First-principles data

LiCaSn [P-6m2], Cd_Li (3-fold site), substitution level 1/12 by r²SCAN => unit-cell edge length a 4.896 Å, unit-cell edge length c 10.88 Å, average distance from the dopant site to its 3 nearest neighbors 2.870 Å, relative change in volume per atom 0.168 %
Y3C2Br [P-3m1], (11-20) surface, 5.4 Å film by LDA => E_vac − E_F 3.13 eV
zinc-blende Si0.5Ge0.5 [F-43m] by HSE => calculated bandgap energy 1.11 eV [experimental value: Si0.5Ge0.5 (alloy, amorphous): optical gap = 1.45 eV (film, hydrogenated a-Si,Ge:H, about 50 at.% Ge, glow discharge, Tauc plot)]
CsKSBr3I3 [R3m] by GGA-PBEsol => formation enthalpy -0.90 eV atom⁻¹
TaW5 (100) surface [P2/m], film thickness 8.2 Å by optB88-vdW => near-Fermi-level density of states (DOS, window half-width ≈ 0.2 eV) 0.830 states/eV per atom
NaLiAg2Cl4 [Pmm2], Cd substituting for Li, 1 in 4 by PET-MAD-S 1.6 (machine-learned potential) => substitutional energy 2.60 eV
ordered Sc0.75Al0.25N (010) surface [P2_1/m], film thickness 4.6 Å by GGA-PBEsol => surface energy σ 2.92 J m⁻²
Nb2VSi6 (001) surface [C222], film thickness 19.5 Å by r²SCAN => calculated bandgap energy 0.00 eV
Ge3C [P3m1] by PBE+D3(BJ) => calculated bandgap energy 0.00 eV
delta-WN (11-20) surface [P-6m2], film thickness 7.1 Å by GGA-PBEsol => average distance from each atom to its closest neighbor 2.120 Å, slab thickness between the outermost nuclei 5.538 Å, shortest interatomic distance d_min 2.079 Å
YSc3In2N6 [Pmmm] by GGA-PBEsol => compression modulus 192 GPa
InAl2P3 (11-20) surface [P3m1], film thickness 4.0 Å by PBE0@PBE => calculated bandgap energy 3.64 eV
2H-SnS2 [P-3m1], freestanding sheet, 4 monolayers by revPBE+D3(BJ) => hole conductivity effective mass (directional harmonic mean) 1.201 m₀
HfZr2N3 [P-3m1], Ta_Zr, with 25% tantalum by GGA-PBEsol => near-Fermi-level density of states (DOS, window half-width ≈ 0.4 eV) 0.328 states/eV per atom
WC-type NbN (11-20) surface, film thickness 7.4 Å by GGA-PBE => average distance from each atom to its closest neighbor 2.144 Å, slab thickness between the outermost nuclei 5.719 Å, shortest interatomic distance d_min 2.052 Å
CoNiSi4 [P4/mmm], Fe_Ni, substitution level 1/4 by GGA-PBE => substitutional energy 0.21 eV
CoNi2Si6 [Immm] by LDA => near-Fermi-level density of states (DOS, window half-width ≈ 0.2 eV) 0.151 states/eV per atom
monoclinic Co3Se4 by GGA-PBEsol => volume 15.3 Å^3/atom [experimental value: volume = 16.40 Å³/atom (diffraction)]
cubic CsSnBr3 [Pm-3m] by revTPSS => calculated bandgap energy 0.54 eV
In5AlP6 [P3m1], V_P[0] (site 1 of 6), 36-atom simulation cell, with respect to the elemental phases by PET-OMat-S (machine-learned potential) => formation enthalpy 2.06 eV
ScAlO3 [R32], Zn_Al, substitution level 1/8 by GGA-PBEsol => unit-cell edge length a 5.083 Å, unit-cell edge length c 13.66 Å, average distance from the dopant site to its 6 nearest neighbors 2.097 Å, relative change in volume per atom 1.272 %
Tl, (0001) surface slab, t ≈ 14 Å, outermost Tl atoms replaced with In by SCAN => E_vac − E_F 3.85 eV
ZrSiC2 [P3m1], vanadium substituting for Zr (site 3 of 3), with 16.7% vanadium by HSEsol => net spin magnetic moment per cell 1 μB, highest spin magnetic moment among all atomic sites 0.938 μB
ordered Sn1.5Ge1.5N4 [Pm], Ga_Sn (site 2 of 3), substitution level 1/6 by LDA => unit-cell edge length a 8.318 Å, unit-cell edge length b 3.200 Å, unit-cell edge length c 8.427 Å, average distance from the dopant site to its 4 nearest neighbors 1.887 Å, relative change in volume per atom -1.420 %
VO2, (100) surface slab, ≈11-Å-thick layer by LDA => near-Fermi-level density of states (DOS, window half-width ≈ 0.2 eV) 0.520 states/eV per atom, spin polarisation in the vicinity of the Fermi level 63.59 %, highest spin magnetic moment among all atomic sites 1.321 μB
Hf2TiC3 (010) surface [Cmmm], film thickness 13.5 Å by GGA-PBEsol => surface energy σ 1.93 J m⁻²
ordered MoS0.5Se1.5 [P3m1], I_S (site 2 of 2), substitution level 1/6 by SevenNet-l3i5+D3(BJ) (machine-learned potential) => substitutional energy 1.02 eV
ordered GeS0.5Se0.5 [Pmn2_1], I_S, substitution level 1/8 by PET-MAD-S 1.6 (machine-learned potential) (remark: doubtful: it includes the strain energy of another functional's geometry) => substitutional energy 0.74 eV
SbSI [Pnma] by LDA => electron band mass 0.31 m₀
LuThAl6 [P-6m2], He_i[0], 24-atom simulation cell, with respect to the elemental phases by r²SCAN => formation enthalpy 3.10 eV
SrCu2O3 (100) surface [Cmmm], film thickness 6.0 Å by CHGNet 0.3.0 (machine-learned potential) => surface energy σ 0.60 J m⁻²
HfCoNiSi2 [I-4m2] by GGA-PBEsol => unit-cell edge length a 3.688 Å, unit-cell edge length c 9.631 Å